First-principles data

Within PBEsol, Ti$_{2}$N (dititanium nitride) [R$\bar{3}$m] is found to have a volume per atom of 12.2 Å3/atom. In the lab, Ti2N (I41/amd) shows a volume of 12.58 Å³/atom (diffraction).
Within HISS, O8 Ti1 Zn6 [Fm$\bar{3}$m] (-0.75% [111] uniaxial strain) is found to have a computed E$_{g}$ (direct) of 4.354 eV.
Y$_{2}$S$_{3}$ (diyttrium trisulfide) [Fddd] was studied in r2SCAN, where its frequency of the lowest Γ-point optical mode (negative values denote imaginary frequencies) equals 53.21 1/cm.
Within r2SCAN+D3(BJ)-ATM+SOC, C1 N2 Nb4 [I$\bar{4}$m2] is found to have a density of electronic states g(E) within roughly 0.2 eV on either side of the Fermi level of 0.449 states/eV per atom.